Calculated properties

orthorhombic MnPt₂Al [Cmmm]
functional: HSE06
remark: not the ground state
lowest optical phonon at the zone centre (negative if imaginary): 27.67 cm⁻¹

tetragonal ordered Rb₀.₅K₀.₅BaP [P-4m2]
functional: r2SCAN
bulk modulus: 25 GPa

tetragonal TaPd₂Au [I4/mmm], at the lattice parameters of TaPd₂Cu
functional: r2SCAN
density of states within about 0.2 eV of the Fermi level: 0.532 states/eV per atom
mean Fermi velocity: 3.927 10⁵ m/s
shear modulus (Hill average): 111.3 GPa
Young's modulus (Hill average): 300.4 GPa
elastic constant C11: 413.2 GPa
elastic constant C12: 303.6 GPa

MgFeCl6 [R-3], spins alternating (0001) planes
functional: SOGGA
remark: doubtful: it includes the strain energy of another functional's geometry
energy relative to the ferromagnetic start: -0.72 meV per Fe atom

orthorhombic VPd₄Au₃ [Fmmm]
functional: PET-OMat-S (machine-learned potential)
volume: 16.0 Å³/atom

LaCu2Ga2 [P4/nmm], on the lattice of SrCu2Ga2
functional: MACE-MPA-0 (machine-learned potential)
bulk modulus: 64 GPa

triclinic C₂₄H₁₆F₄I₂N₂ [P-1], +1.2% [010] uniaxial strain
functional: MS-PBEl
remark: doubtful
hole mass (harmonic mean over directions): 3.109 m_e

tetragonal Ti₂CoZn [P4/mmm]
functional: PET-OMat-S (machine-learned potential)
lowest optical phonon at the zone centre (negative if imaginary): 116.9 cm⁻¹

hexagonal Hf₆CoGa₂ [P-62m], at a pressure of 12 GPa
functional: LDA
volume: 16.8 Å³/atom

rhombohedral MoSi₄C₅ [R3m], biaxial ε_∥ = +0.5%, (0001) plane
functional: r2SCAN
strain normal to the (0001) plane: -0.122 %

orthorhombic MnMoAs₂ [Pmn2₁], ↑↓↑↓ spin order
functional: LDA
calculated band gap: 0.00 eV

In3S4 [Fd-3m]
functional: PET-OMat-S (machine-learned potential)
volume: 24.9 Å³/atom
measured: volume 22.02 Å³/atom (diffraction)